Ag2ZnGeSeTe3 (space group #8), with the lattice vectors of Ag2CdGeSeTe3; AM05; near-Fermi-level density of states (DOS, window half-width ≈ 0.2 eV): 0.123 states/eV per atom
Sn6SiGe5 (space group #8); SCAN+rVV10 (remark: doubtful: it includes the strain energy of another functional's geometry); heat of formation: 0.06 eV atom⁻¹
FrInO2 (space group #122); r2SCAN; CBM effective mass: 0.28 mₑ
Y3AgAl5 (space group P-62m); SCAN+rVV10; volume per atom: 20.7 Å³/atom
K2MnCl4Br2 (space group #139), (001) biaxial strain, ε∥ = +2.4%, ε⊥ = 0; PBEsol (remark: without LO-TO splitting); maximum zone-center phonon frequency (no LO-TO splitting): 342 cm^-1
low cristobalite (SiO2), +3% [001] uniaxial strain; non-SCC DFTB (tight binding); volume per atom: 14.0 Å³/atom; vs expt.: unstrained SiO2 (P41212): volume = 14.35 Å³/atom (diffraction)
Mg2SiGe2 (space group #8); r2SCAN; θD^el: 285.9 K
KPbTlBr6 (space group #149); HSE06; calculated energy band gap: 2.29 eV